compound; symmetry; case; experimental value; functional; remark; result
Mn6PtPd; Fm-3m; -; -; r²SCAN; doubtful; mean atomic volume 15 A^3/atom
Ca2VO4; Pbam; spins ferromagnetic; -; r²SCAN; -; "hole effective mass (harmonic mean over directions) 2.817 mₑ; largest on-site spin moment 1.008 μ_B"
WPd8; I4/mmm; -; -; MS1; -; electronic DOS in a window of about ±0.2 eV centered on the Fermi energy 0.795 states/eV per atom
MoAs2; C2/m; +3.6% biaxial strain in the (001) plane; unstrained MoAs2 (C2/m): band gap = 0 eV (a metal, no gap); HSE06; -; computed bandgap 0.0 eV
NbMo8; I4/mmm; -; -; r²SCAN; -; mean atomic volume 16 A^3/atom
Mg2Cd5STe6; Cm; +1% uniaxial strain along [010]; -; PBEsol; -; m_e* 0.10 mₑ
SrPbGe2O6; Fm-3m; +1.5% uniaxial strain along [111], other dimensions held; -; r²SCAN; -; computed bandgap 0.3 eV
HgPbS2; P-4m2; -; -; PBEsol; doubtful; hole effective mass (harmonic mean over directions) 1.000 mₑ
Co2B; I4/mcm; -1.2% biaxial strain in the (001) plane; unstrained Co2B (I4/mcm): volume = 8.85 Å³/atom (diffraction); r²SCAN; doubtful; mean atomic volume 8 A^3/atom
Sc4IrNi2Zn; R-3m; -1% uniaxial strain along [1-100]; -; MACE-MPA-0 (machine-learned potential); -; mean atomic volume 17 A^3/atom
NaC9H7O7; P-1; -1.5% uniaxial strain along [001]; -; r²SCAN+D3(BJ); doubtful; hole effective mass (harmonic mean over directions) 2.498 mₑ
Pd6NiBi; P4/mmm; -; -; r²SCAN; doubtful: the run may have ended in a false, metastable or unconverged electronic or spin state; net spin moment 0.3 μB/atom